Simulation summary

According to DFT-HSE06, AcGaO3 in No. 167 has a formation energy of -2.8 eV/atom.
At the DFT-r2SCAN level, SrAl2SiO6 in No. 63 shows a density of 3.78 g/cm³, an energy above competing phases of 104 meV/atom and a cohesive energy of 6.26 eV/atom.
At the DFT-HSE06 level, Cs2YCuBr6 in No. 225 shows a theoretical band gap of 4.1 eV.
At the r2SCAN+rVV10 level, Ge2SiH in No. 147 shows a density of 4.01 g/cm³.
According to r2SCAN, from the optical spectrum, YCuGe2 in No. 63 (wavelength: 633, thickness: 10) has a plasma energy of the free electrons of 3.85 eV.
According to linear response in PBEsol, SrIr2SiP in No. 107 has an electron-phonon coupling λ of 0.30.
At the PBEsol, at 300 K with vibrations level, RbDyO2 in No. 166 shows a volume at 300 K with vibrations by PBEsol of 16.96 Å³ per atom. Experiment gives it a volume of 16.96 Å³/atom (diffraction).
According to r2SCAN+rVV10, Sr4Nb3O9 in No. 71 has a formation energy of -3.0 eV/atom.
At the DFT-r2SCAN level, Li2Mg2HgCd5 in No. 166 shows an energy above competing phases of 22 meV/atom.
At the r2SCAN+rVV10 level, Na8PdBi7Sb2 in No. 51 shows a magnetic moment of 0.0 μB/atom.
According to PET-OMat, PaTc2 in No. 141 has a rise of pressure for each kelvin at fixed volume and 300 K by a learned potential of 2.51 MPa/K.
According to a learned potential, quasi-harmonic to first order, on a structure that the potential relaxed and DFT didn't, 1T-Li2NiO2 has a mean linear thermal expansion at 300 K by a learned potential of 14.4 10⁻⁶/K, a mean Grüneisen parameter at 300 K by a learned potential of 1.47, a thermal pressure coefficient at 300 K by a learned potential of 5.29 MPa/K, a thermal expansion along a at 300 K by a learned potential of 11.5 10⁻⁶/K, a thermal expansion along b at 300 K by a learned potential of 11.5 10⁻⁶/K and a thermal expansion along c at 300 K by a learned potential of 20.2 10⁻⁶/K.
According to r2SCAN+rVV10, RbGeCl3 in No. 160 has a density of 2.98 g/cm³, an energy above competing phases of 36 meV/atom and a cohesive energy of 3.29 eV/atom.
At the DFT-r2SCAN level, K2CuF4 in No. 139 (remark: the magnetic order is undecided) shows a largest atomic moment of 0.77 μB, a magnetisation of 0.11 T, a size of the spin polarisation at Fermi level of 100 % and a lead of parallel spins over the best other order of 0.0 meV per magnetic atom.
According to the Bethe-Salpeter equation (on r2SCAN's bands), Sb2S3 in Fdd2 (gap: G0W0) has a binding energy of the lowest singlet exciton by the Bethe-Salpeter equation of 0.307 eV, a separation of the first bright exciton from the lowest singlet of 119 meV, a separation of the lowest singlet from the first that isn't dark of 0.000 meV, a total oscillator strength of the first bright exciton of 0.18 per nm³ and a best-polarised oscillator strength of the first bright exciton of 0.5 per nm³.
At the DFT-HSE06 level, Hg3In2Se6 in No. 8 shows a theoretical band gap of 0.8 eV.
At the DFT-r2SCAN level, BiB3O6 in No. 146 shows a theoretical band gap of 5.4 eV. As measured, BiB3O6 (C2) has a band gap of 4.55 eV (single crystal).
At the HSE06 with spin-orbit coupling level, HfSe3 in No. 11 shows a theoretical band gap of 0.9 eV. As measured, it has an optical gap of 1.02 eV (ZrSe3 type, diffuse reflectance spectroscopy).
At the DFT-r2SCAN level, MgTi4C2S in No. 187 shows a phonon-limited resistivity at 300 K along the best direction of 18.63 μΩ cm, a ratio of the highest to the lowest resistivity by direction of 3.87, a phonon-limited resistivity at 77 K by Ziman's formula in r2SCAN of 2.29 μΩ cm, a Drude lifetime of the electrons at 300 K in r2SCAN of 21.0 fs, a plasma energy in r2SCAN of 3.07 eV and a resistivity at 300 K of a square wire 8 nm wide in r2SCAN of 30.7 μΩ cm.
At the DFT-r2SCAN level, LiMg2In in No. 123 shows a share of sunlight that a flat surface absorbs of 23 %, a plasmonic quality −ε1/ε2 at 250 nm of 2.82, a reflectance at 250 nm of 78 % and a transmittance of daylight through a film 10 nm thick of 20 %.
At the r2SCAN+rVV10 level, Ag2Se in P63/mmc shows a magnetic moment of 0.0 μB/atom.
According to DFT-r2SCAN, TlZn2(BO3)Br2 in No. 146 has a magnetic moment of 0.0 μB/atom.
At the a learned potential, quasi-harmonic to first order, on a structure that the potential relaxed and DFT didn't level, LuNiAs in P-62m shows a mean linear thermal expansion at 300 K by a learned potential of 14.3 10⁻⁶/K, a mean linear thermal expansion from 300 to 1000 K by a learned potential of 14.8 10⁻⁶/K, a mean Grüneisen parameter at 300 K by a learned potential of 2.20, a thermal pressure coefficient at 300 K by a learned potential of 5.28 MPa/K, a thermal expansion along a at 300 K by a learned potential of 16.6 10⁻⁶/K and a thermal expansion along b at 300 K by a learned potential of 16.6 10⁻⁶/K.
At the r2SCAN, from the optical spectrum level, Y3Ni in No. 63 shows a plasma energy of the free electrons of 2.23 eV.